TiSeTe in No. 187 / PBE+D3(BJ) / V/N 23.3 Å3/atom
ordered Hf0.4Ti0.6N in No. 12 / GGA-PBEsol / V/N 10.2 Å3/atom
YNi6Sn4Ge2 in No. 191 / GGA-PBE / V/N 15.9 Å3/atom
W2S3Se in P21/m / PBE+D3(BJ) / V/N 18.0 Å3/atom
Li4SnSiP4 in Amm2 / GGA-PBE / V/N 18.5 Å3/atom
PdPt2 in No. 164 / GGA-PBE / V/N 15.5 Å3/atom
La2FeAlO6 in No. 123, external pressure of 10 GPa / GGA-PBEsol / V/N 10.4 Å3/atom
Mg3CdO4 in Pm-3m / r²SCAN / V/N 10.6 Å3/atom
hcp Mg in No. 194, -2.4% (11-20) biaxial strain / PET-OMAD-S (machine-learned potential) / V/N 21.8 Å3/atom; vs measured: unstrained Mg (P63/mmc): volume = 23.79 Å³/atom (diffraction)
Eu3Pd4Ge2Si2 in No. 71 / PBE+U / V/N 21.5 Å3/atom
ordered In1.5Al1.5N2P in No. 156 / DFT-LDA / V/N 15.7 Å3/atom
rock salt GaN / GGA-PBEsol / V/N 9.4 Å3/atom; vs measured: GaN (P63mc): volume = 11.52 Å³/atom (diffraction)